First-principles data

TiNbVN3 (titanium niobium vanadium nitride) (C2/c)
functional: MACE-MPA-0 (machine-learned potential)
E_form: -1.25 eV atom⁻¹

K2LaLuS4 (potassium lanthanum lutetium sulfide) (C2/m)
functional: DFT-PBE
E_form: -1.88 eV atom⁻¹

ThCr2Si2-type LaCo2P2 (I4/mmm)
functional: DFT-PBE
remark: doubtful: it includes the strain energy of another functional's geometry
E_form: -0.99 eV atom⁻¹

TaNb3As2Sb2 (Pmm2)
functional: SevenNet-l3i5 (machine-learned potential)
E_form: -0.35 eV atom⁻¹

NaZnSb (sodium zinc antimonide) (P4/nmm)
functional: RPBE
remark: doubtful: it includes the strain energy of another functional's geometry
E_form: -0.30 eV atom⁻¹

AsRu2Se (Pmm2)
functional: DFT (LDA)
E_form: 0.08 eV atom⁻¹

AlCu intermetallic (R-3m)
functional: PET-OMat-S (machine-learned potential)
E_form: -0.13 eV atom⁻¹
measured: AlCu (C2/m): formation enthalpy -9.8 kcal/mol (298 K)

Al2GaInN3Sb (P1)
functional: SevenNet-l3i5 (machine-learned potential)
E_form: -0.29 eV atom⁻¹

ordered LaPd2Ga1.5Al1.5 (P6/mmm)
functional: DFT-PBEsol
E_form: -0.82 eV atom⁻¹

Ba4MnOs2O12 (barium manganese osmium oxide) (R3m)
functional: PBE+U
E_form: -2.40 eV atom⁻¹

TaWCr2P4 (tantalum tungsten chromium phosphide) (Amm2)
functional: PET-OMat-S (machine-learned potential)
E_form: -0.52 eV atom⁻¹

In2GaAl4N7 (indium gallium aluminum nitride) (Imm2)
functional: PET-OMAD-S (machine-learned potential)
E_form: -0.88 eV atom⁻¹

SrAl2ZrO6 (strontium aluminum zirconium oxide) (Imm2)
functional: DFT-PBE
remark: doubtful: it includes the strain energy of another functional's geometry
E_form: -3.02 eV atom⁻¹

SrSnPCl (R3m)
functional: PET-OMat-S (machine-learned potential)
remark: doubtful: it relaxed to a cell whose proportions differ from the given one's by over 8%
E_form: -1.28 eV atom⁻¹

Sc7BN8 (Cmmm)
functional: PET-OMAD-S (machine-learned potential)
E_form: -1.58 eV atom⁻¹

ordered Hf0.5Ti0.5O2 (R-3m)
functional: DFT-r2SCAN
E_form: -3.45 eV atom⁻¹
measured: HfTiO4 (orthorhombic alpha-PbO2 type, disordered, Pbcn): formation enthalpy -2034 kJ/mol (powder, 298 K, oxide-melt solution calorimetry with tabulated oxide enthalpies)

CaAu2O4 (I41/a)
functional: DFT-PBE
remark: doubtful: it includes the strain energy of another functional's geometry
E_form: -1.11 eV atom⁻¹

S2Se4Sn3 (P-3m1), P-3m1 order with 17% unlike pairs
functional: DFT (LDA)
remark: doubtful: it includes the strain energy of another functional's geometry
E_form: -0.36 eV atom⁻¹

SiGe (R3m)
functional: SCAN
remark: doubtful: it includes the strain energy of another functional's geometry
E_form: 0.02 eV atom⁻¹

Cr2CoGa intermetallic (Fm-3m)
functional: DFT-PBE
E_form: 0.16 eV atom⁻¹

Sr3Ru2O7 (strontium ruthenium oxide) (I4/mmm)
functional: rev-vdW-DF2
remark: doubtful: it includes the strain energy of another functional's geometry
E_form: -2.20 eV atom⁻¹

TaTiSi4 (tantalum titanium silicide) (F222)
functional: DFT-PBE
E_form: -0.52 eV atom⁻¹

Ag8S (silver sulfide) (F-43m)
functional: MACE-MPA-0 (machine-learned potential)
E_form: 0.24 eV atom⁻¹

ordered Mg0.75Hg0.25S0.25Te0.75 (P3m1)
functional: DFT-r2SCAN
remark: doubtful: it includes the strain energy of another functional's geometry
E_form: -0.94 eV atom⁻¹